Computed values

Task: estimate the PW91 result for NaCl-type zirconium monoarsenide (+1% isotropic strain within the (001) plane).
Answer: density of electronic states g(E) within roughly 0.2 eV on either side of the Fermi level 0.534 states/eV per atom and ⟨v_F⟩ 6.955 10⁵ m/s

Task: estimate the PBEsol result for vanadium pentasulfide (I4/mmm).
Answer: density of electronic states g(E) within roughly 0.2 eV on either side of the Fermi level 0.670 states/eV per atom

Task: estimate the PBE result for Hf2CN (R-3m).
Answer: E_f -1.45 eV atom⁻¹

Q: What does PBEsol give for Nb2Ta2HfN5 (I4mm) (-0.8% isotropic strain within the (001) plane)?
A: The avg. in-plane stress (+ = tension) is -7.056 GPa.

Task: estimate the PBEsol result for BST50 (Fm-3m) (+1.5% isotropic strain within the (001) plane).
Answer: calculated E_g (direct) 1.729 eV
In experiments on BaSrTi2O6 (alloy, Pm-3m), the smallest direct gap is 3.96 eV (film, optical transmittance).

Task: estimate the PBE+D3(BJ) result for SnGeSe4 (P-3m1).
Answer: bulk elastic modulus 38 GPa

Task: estimate the PBE result for NbTl3Se4 (I-43m) (at the lattice parameters of Tl3VSe4).
Answer: average nearest-neighbor distance 2.720 angstrom and average Nb-site bond length (4 nearest neighbors) 2.414 angstrom

Task: estimate the BLYP+D3 result for AlGa3AsSb3 (R3m).
Answer: calculated E_g (direct) 0.198 eV

Task: estimate the PBE result for antiperovskite MgCNi3.
Answer: density of electronic states g(E) within roughly 0.2 eV on either side of the Fermi level 0.882 states/eV per atom, free-carrier plasma energy averaged over all directions 3.277 eV and ⟨ρλ⟩ (orientational average) 11.57 10⁻¹⁶ Ω m²
In the lab, it shows a plasma energy of 2.11 eV (polycrystal, 300 K, Drude-Lorentz fit to infrared conductivity).

Task: estimate the MACE-MPA-0 (machine-learned potential) result for calcium orthogermanate (P21/c).
Answer: bulk elastic modulus 71 GPa

Q: What does PBE give for SiO2 (R32)?
A: The volume per atom is 16.4 Å³ per atom.
As measured, SiO2 (P3221) has a volume of 12.56 Å³/atom (298 K, diffraction).

Task: estimate the MACE-MPA-0 (machine-learned potential) result for Be3HgS3Se (P3m1).
Answer: frequency of the lowest Γ-point optical mode (negative values denote imaginary frequencies) 43.66 cm^-1

Task: estimate the SevenNet-0 (machine-learned potential) result for Nb2SrCaO6 (P4/mmm).
Answer: bulk elastic modulus 179 GPa

Task: estimate the LDA result for Ge3Si (P-6m2).
Answer: volume per atom 21.2 Å³ per atom

Task: estimate the SevenNet-l3i5 (machine-learned potential) result for AsNbO4 (Cmmm).
Answer: volume per atom 12.4 Å³ per atom

Task: estimate the LDA result for ZnK6S4 (P63mc) (uniaxial strain ε = +0.75% along [11-20]) (remark: doubtful).
Answer: orientationally averaged effective hole mass (harmonic average) 1.243 m_0